Calculated properties

According to PBEsol, LiMnBiO (space group Pmma, No. 51) has a mean atomic volume of 16.8 Å³ per atom.
According to HSE06, Cu$_{2}$AlGaO$_{4}$ (space group R$\bar{3}$m, No. 166) has a mean atomic volume of 10.5 Å³ per atom.
At the PBEsol level, YScPt$_{2}$ (space group P4/mmm, No. 123) shows a mean atomic volume of 18.9 Å³ per atom.
According to PBEsol, Fe$_{2}$Co$_{9}$Pd (space group P3m1, No. 156) (uniaxial strain ∥ [0001]: +1%) has a mean atomic volume of 11.0 Å³ per atom.
According to PET-MAD-S 1.6 (machine-learned potential), Pb$_{3}$Hg$_{2}$S$_{4}$Te (space group R3m, No. 160) (at a pressure of 4 GPa) has a mean atomic volume of 24.4 Å³ per atom.
At the EAM (force field) level, PtPd7 (space group Cmmm) (-1.5% uniaxial strain along [001]) shows a mean atomic volume of 14.6 Å³ per atom.
At the PBEsol level, Cu$_{2}$GaAlSe$_{4}$ (space group Aem2, No. 39) (biaxial ε$_{∥}$ = +1.2%, (001) plane) shows a mean atomic volume of 21.9 Å³ per atom.
When AuAg3Te2 (I4132) is measured, the volume is 23.30 Å³/atom (diffraction). According to SevenNet-0 (machine-learned potential), petzite (AuAg3Te2) has a mean atomic volume of 24.5 Å³ per atom.
At the r2SCAN+rVV10 level, HfNbSe$_{3}$Te (space group P3m1, No. 156) shows a mean atomic volume of 24.9 Å³ per atom.
At the SevenNet-l3i5 (machine-learned potential) level, YAlO2S (space group P4mm) (-3.6% biaxial strain in the (001) plane) shows a mean atomic volume of 14.0 Å³ per atom.
At the PET-OMat-S+D3(BJ) (machine-learned potential) level, AgAuS (space group P2$_{1}$/m, No. 11) shows a mean atomic volume of 21.8 Å³ per atom.
At the SevenNet-0 (machine-learned potential) level, Y$_{3}$Ni$_{2}$ZnAl$_{3}$ (space group P$\bar{6}$2m, No. 189) shows a mean atomic volume of 19.0 Å³ per atom.
At the MS0 level, Hf$_{4}$CAs (space group I4$_{1}$md, No. 109) shows a mean atomic volume of 19.3 Å³ per atom.
At the PET-OMat-S (machine-learned potential) level, Co$_{8}$Fe$_{4}$AlSi$_{3}$ (space group Pm$\bar{3}$m, No. 221) (biaxial ε$_{∥}$ = +3%, (001) plane) shows a mean atomic volume of 11.5 Å³ per atom.
Measurements on TaTe2 (C2/m) find a volume of 26.32 Å³/atom (diffraction). According to r2SCAN+D3(BJ), 2H-TaTe$_{2}$ has a mean atomic volume of 27.4 Å³ per atom.
At the r²SCAN level, CaSeF (space group C2/m, No. 12) shows a mean atomic volume of 21.4 Å³ per atom.
According to SevenNet-0 (machine-learned potential), MgHfO$_{3}$ (space group P4mm, No. 99) has a mean atomic volume of 14.0 Å³ per atom.
At the r2SCAN+D3(BJ) level, Ga$_{2}$AlB$_{3}$N$_{6}$ (space group P$\bar{6}$2m, No. 189) shows a mean atomic volume of 12.5 Å³ per atom.
At the rVV10 level, Ti$_{2}$S$_{3}$Te (space group P3m1, No. 156) shows a mean atomic volume of 21.6 Å³ per atom.
According to WC, Fe$_{6}$PtPd (space group Fm$\bar{3}$m, No. 225) (uniaxial strain ∥ [001]: +1.5%) has a mean atomic volume of 12.5 Å³ per atom.
At the PBEsol level, Ni5Al6 (space group Immm) shows a mean atomic volume of 12.5 Å³ per atom.
According to r²SCAN, MgVF$_{6}$ (space group C2/m, No. 12) (C2/m-ordered, unlike-pair fraction 56%) has a mean atomic volume of 13.1 Å³ per atom.
At the r2SCAN+D3(BJ) level, C$_{2}$MgN$_{2}$Se$_{2}$ (space group P2$_{1}$/c, No. 14) (at a pressure of 4.5 GPa) shows a mean atomic volume of 16.2 Å³ per atom.
At the PBEsol level, PbMoSe4 (space group P-1) shows a mean atomic volume of 25.0 Å³ per atom.